We ran r²SCAN on Li₃S₈SbZn₄(110) (space group #81) and found that its surface energy is 0.4 J/m².
When a (331)-oriented surface of austenite (Fe) is calculated with r²SCAN, the WF is 4.1 eV. When Fe (γ, Fm-3m) is measured, the work function is 4.31 eV (thermionic).
We ran HSEsol on Bi₇BrCl₄₈K₂₄ (space group #2) and found that its formation energy per atom is -1.6 eV per atom.
We ran r²SCAN on Ag4Zn2Br3Cl5 (space group P-43m) and found that its net spin moment is 0.0 μB per atom.
When Al₉Gd₄Lu₂NO₂₃Si (space group #5) (site: Gd1) is calculated with an estimate of Ce³⁺'s light (PBEsol ΔSCF and a learned potential's force constants, scaled to measurement), the estimated Ce³⁺ 5d→4f emission energy is 2.02 eV.
We ran r2SCAN+rVV10 on B₈EuF₃₂Mg₃ (space group #12) and found that its ρ is 2.97 g/cm3, its formation energy ΔEcp relative to the most competing phases is 28 meV/atom and its E_coh is 5.29 eV per atom.
When Br₁₁VZr₆(010) (space group #2) is calculated with r2SCAN+rVV10, the surface energy is 0.1 J/m².
When the (10-11) surface of NiAs-type CuSn (space group P63/mmc) (slab: large) is calculated with r²SCAN, the energy of hydrogen adsorption with the regularized-restored SCAN (r²SCAN) functional is 0.05 eV, the *CO adsorption energy ΔE from r2SCAN is -0.58 eV and the E_ads(H) − E_ads(CO) (r²SCAN) is 0.64 eV.